DFT results

TlCa2Na in Fm-3m, no. 225
functional: r2SCAN meta-GGA
atomic volume: 30.3 Å3/atom

NiCoMg in Imma, no. 74
functional: r2SCAN meta-GGA
atomic volume: 13.2 Å3/atom

MgBe2P2 in P-3m1
functional: r2SCANh
atomic volume: 14.2 Å3/atom

BiAsI5Cl in P-1
functional: r2SCAN+D4
atomic volume: 40.0 Å3/atom

Ta3Ti2C3N2 in I4/mmm, no. 139
functional: r2SCAN meta-GGA
atomic volume: 10.5 Å3/atom

CrFe2S4 in Imma, no. 74
functional: r2SCAN meta-GGA
atomic volume: 17.5 Å3/atom

Al8Co10Nb3Ge3 in P-4m2, no. 115
functional: r2SCAN meta-GGA
atomic volume: 13.2 Å3/atom

K2Cu8S7 in I-4m2
functional: r2SCAN meta-GGA
atomic volume: 17.8 Å3/atom

TiAl3-type Pd3V
functional: r2SCAN meta-GGA
atomic volume: 14.5 Å3/atom
experiment: volume = 14.34 Å³/atom (diffraction)

Ba2MgZnGe2 in P-4m2
functional: r2SCAN meta-GGA
atomic volume: 27.5 Å3/atom

alpha-cesium antimony chloride in P-3m1, no. 164
functional: DFT (PBE)
atomic volume: 36.1 Å3/atom
experiment: Cs3Sb2Cl9 (P321): volume = 33.68 Å³/atom (diffraction)

Al5Ni2La in Immm, no. 71
functional: r2SCAN meta-GGA
atomic volume: 17.0 Å3/atom

Nb5Ti2HfP in Cmcm, no. 63, ISPIN = 1
functional: r2SCAN meta-GGA
atomic volume: 17.4 Å3/atom

Mn2NiGe2 in Pnma
functional: r2SCAN meta-GGA
atomic volume: 14.4 Å3/atom

CrZrB4 in Cmmm, no. 65
functional: DFT (PBE)
atomic volume: 9.0 Å3/atom

strontium digermanide (SrGe2) in Cmmm, no. 65
functional: r2SCAN meta-GGA
atomic volume: 25.5 Å3/atom
experiment: SrGe2 (P-3m1): volume = 25.11 Å³/atom (diffraction)